Y2(CO3)3 (I213) by r²SCAN -> electric field gradient (EFG) V_zz at yttrium nuclei 4.55 ×10²¹ V/m², EFG asymmetry parameter η at the Y site 0.00, electric field gradient (EFG) V_zz at carbon nuclei 2.95 ×10²¹ V/m², EFG asymmetry parameter η at the C site 0.15
Na3VSi4O11·H2O (P-1) by r2SCAN+U -> average Na Bader charge 0.90 e, average V Bader charge 2.03 e, average H Bader charge 0.62 e, average Si Bader charge 3.33 e, average O Bader charge -1.61 e
NaLi3GeO4 (I41/a) by r²SCAN -> hole effective mass in the ab plane 8.3 m0, hole effective mass along the c axis 22 m0
TaIrSn (F-43m) by HSE -> theoretical band-gap energy 1.60 eV; vs lab value: optical gap 2.4 eV (diffuse reflectance)